- α-Zr: HISS volume 24 Å^3/atom [measured: volume 23.28 Å³/atom (diffraction)]
- tetragonal BaYLi2 [P4/mmm]: DFT-HSE06 volume 33 Å^3/atom
- tetragonal AgCuHgSnTe4 [I-4], P = 8 GPa: DFT-r2SCAN volume 28 Å^3/atom
- monoclinic Nb10SnPb [C2/m], uniaxially strained by -2.25% along [100]: PET-OMAD-S (machine-learned potential) volume 18 Å^3/atom